Calculated properties

With revPBE, we obtain for the (11-20) surface of GaAl2P3 [P3m1] (5.8 Å film) an E_vac − E_VBM of 5.4 eV.

With DFT-PBE, we obtain for a sheet of AsSbBrCl2I3 (remark: doubtful) an E_vac − E_VBM of 6.8 eV.

Calculations on 3R-CuScO₂ with DFT-PBEsol yield a lattice parameter a of 3.201 Å, a unit-cell edge length c of 16.96 Å, a density of 4.651 g/cm^3, an average nearest-neighbour interatomic distance of 1.889 Å and a shortest interatomic distance d_min of 1.816 Å. In experiments on CuScO2 (R-3m), a = 3.223, c = 17.071 Å (3-layer polytype, powder X-ray diffraction).

Calculations on a neutral Ge-on-W antisite defect (Ge_W) in WGeSi [I4mm, No. 107] (27-atom cell, chemical potentials of the pure elements) with PET-OMat-S (machine-learned potential) yield a defect formation enthalpy ΔH_f of 3.7 eV.

Calculations on a neutral vacant S site (Va_S) in cobalt nickel sulfide (CoNi₂S₄) [I4₁/amd, No. 141] (cell size N_atoms = 28) with DFT-PBEsol yield a mean radial shift ⟨Δr⟩ of the defect's first neighbours (negative if inward) of 0.105 Å and a displacement d_max of the most displaced host atom of 0.229 Å.

Calculations on lithium copper gold oxide (Li₂CuAuO₂) [Fmmm, No. 69] with SevenNet-0 (machine-learned potential) yield an average volume per atom of 13 Å^3/atom.

With DFT-r2SCAN, we obtain for a neutral vacant N site (Va_N) in GeSi₂N₄ [I4̄2d, No. 122] (28-atom cell, chemical potentials of the pure elements) (remark: doubtful: it includes the strain energy of another functional's geometry) a defect formation enthalpy ΔH_f of 4.7 eV.

Calculations on Zn₅SeTe₄ (112̄0) [R3m, No. 160] (8.5-Å-thick slab) with DFT-PBE (remark: doubtful: it includes the strain energy of another functional's geometry) yield a γ_surf of 0.3 J/m2.

Calculations on a Nb dopant on a Zr site (Nb_Zr) in zirconium titanium sulfide (ZrTiS₄) [P3̄m1, No. 164] (substitution level 1/4) with PET-OMat-S+D3(BJ) (machine-learned potential) yield an energy of substitution of 1.6 eV.

Calculations on zirconium titanium silicide (ZrTi₃Si₄) [Pmmm, No. 47] with PET-OMat-S (machine-learned potential) yield an average volume per atom of 16 Å^3/atom.

Calculations on PdPtGeSi [Pmn2₁, No. 31] with PET-OMat-S (machine-learned potential) yield an average volume per atom of 16 Å^3/atom.

With AM05, we obtain for a S dopant on a N site (S_N) (site 2 of 3) in Zr₆CN₅ [P3̄m1, No. 164] (doped with 20% sulfur) an electronic density of states near the Fermi level (within about 0.4 eV) of 0.349 states/eV per atom.